First-principles data

Calculations on a nanosheet of Ga₄SeS₃ (uniaxial strain of -0.8% in the sheet plane, transverse to the shortest primitive vector) with HSE06@PBE yield a calculated band gap of 3.2 eV. With r2SCAN, we obtain for tungsten phosphide (P6₃mc, #186) a density of states within about 0.2 eV of the Fermi level of 0.611 states/eV per atom and a mean Fermi velocity of 4.627 10⁵ m/s. Calculations on Pt₅SnSi (P4/mmm, #123) with MACE-MPA-0 (machine-learned potential) yield a formation energy of -0.5 eV per atom. Calculations on HgZnO₂ (P3m1, #156) with PBE0 (remark: doubtful: the run may have ended in a false, metastable or unconverged electronic or spin state) yield a calculated smallest direct gap of 0.495 eV. With SevenNet-0 (machine-learned potential), we obtain for Ge₂SeTe (Cm, #8) ([010] axis strained uniaxially by +1.5%) a volume of 27 Å³ per atom. In the lab, Ti (Im-3m) shows a = 3.306 Å (β, bcc, high-temperature phase, above 880 °C) and a density of 4.32 g/cm³ (β, bcc, high-temperature phase, actual measurement temperature unclear). Calculations on titanium (Im3̄m, #229) with PBEsol yield a lattice constant a of 3.208 Å, a density of 4.817 g/cm³ and a mean distance to the nearest neighbour of 2.778 Å. With PBE, we obtain for MgSnZn₂O₄ (P4̄2m, #111) (at a pressure of 12 GPa) a calculated band gap of 0.7 eV. Calculations on MoSSe (P6̄m2, #187) ([112̄0] axis strained uniaxially by +1%) with rev-vdW-DF2 yield a volume of 19 Å³ per atom. As measured, unstrained TiO2 (rutile, P42/mnm) has a highest zone-centre phonon of 826 cm⁻¹ (single crystal, B2g mode). Calculations on rutile titanium dioxide (biaxially strained by +0.75% in the (001) plane) with GFN1-xTB (tight binding) (remark: without LO-TO splitting) yield a highest zone-center phonon of 654 cm⁻¹. With LDA, we obtain for CoPtPd2Si4 (Pm) (-2% uniaxial strain along [010]) a density of states within about 0.2 eV of the Fermi level of 0.277 states/eV per atom. Experiment gives Li2W2O7 (P-1) a band gap of 4.03 eV (powder, UV-Vis diffuse reflectance). With HSE06@PBE, we obtain for lithium ditungstate (P1̄, #2) a calculated band gap of 5.3 eV. With PBE+U, we obtain for Cs₄Rb₂Cr₂O₇ (P2₁/c, #14) a lattice constant a of 7.133 Å, a lattice constant b of 9.918 Å, a lattice constant c of 11.95 Å and a β of the conventional cell of 123.8 °.